Simulation summary

Compound & Space group & Case & measured & Functional & Remark & Highest optical phonon frequency at Γ [1/cm] \\
\hline
Y3PbC & Pm-3m & - & - & DFT (LDA) & without LO-TO splitting & 422 \\
zirconium monotelluride & P-6m2 & - & - & DFT (PBEsol) & without LO-TO splitting & 211 \\
Janus SnSSe & P3m1 & +3% biaxial strain in the (0001) plane, other dimensions held & - & PBE+D3(BJ) & without LO-TO splitting & 286 \\
D022 VAl3 & I4/mmm & -1.6% uniaxial strain along [110] & - & DFT (PBE) & without LO-TO splitting & 407 \\
RbYS2 & R-3m & - & - & DFT (PBEsol) & without LO-TO splitting & 269 \\
NbRu2 & I4/mmm & - & - & DFT (PBEsol) & without LO-TO splitting & 234 \\
Al2AsSb & P-4m2 & +2% biaxial strain parallel to (001), zero out-of-plane strain & - & PET-OMat-S (machine-learned potential) & without LO-TO splitting & 333 \\
pyrite-type FeTe2 & Pa-3 & - & - & PET-OMAD-S (machine-learned potential) & without LO-TO splitting & 251 \\
TaW3 & Cmmm & - & - & PET-OMAD-S (machine-learned potential) & without LO-TO splitting & 204 \\
AgZnP & F-43m & - & - & DFT (PBEsol) & without LO-TO splitting & 159 \\
zinc-blende beryllium sulphide & F-43m & -1.5% [111] uniaxial strain & - & PET-OMAD-S (machine-learned potential) & without LO-TO splitting & 590 \\
Al3PSb2 & I-4m2 & - & - & DFT (PBEsol) & without LO-TO splitting & 381 \\
tetragonal PbTiO3 & P4mm & at 5 GPa & PbTiO3 (tetragonal, P4mm) at ambient pressure: highest zone-centre phonon = 794 cm⁻¹ (single crystal, A1(LO3) mode, Raman) & PET-OMAD-S (machine-learned potential) & without LO-TO splitting & 589 \\
cubic lithium sulphide & - & (110)-plane biaxial strain: -1.5% & unstrained Li2S (Fm-3m): highest zone-centre phonon = 373 cm⁻¹ (powder, Raman spectroscopy) & DFT (PBEsol) & without LO-TO splitting & 405 \\
NbRu2Al & Fm-3m & - & - & DFT (PBEsol) & without LO-TO splitting & 308 \\
delafossite InCuO2 & R-3m & - & highest zone-centre phonon = 678 cm⁻¹ (3-layer polytype, powder, Raman) & DFT (PBEsol) & without LO-TO splitting & 661 \\